Computed values

With PBEsol, we obtain for bcc chromium metal (remark: doubtful) a volume per atom of 11.1 A^3/atom. Experimentally, Cr (Im-3m) has a volume of 11.99 Å³/atom (diffraction). Calculations on a nanosheet of BiSb2ScTe6 in Pm, #6 (thickness 1 layer) with PBE+D3(BJ) (remark: doubtful) yield an E_vac − E_VBM of 5.35 eV.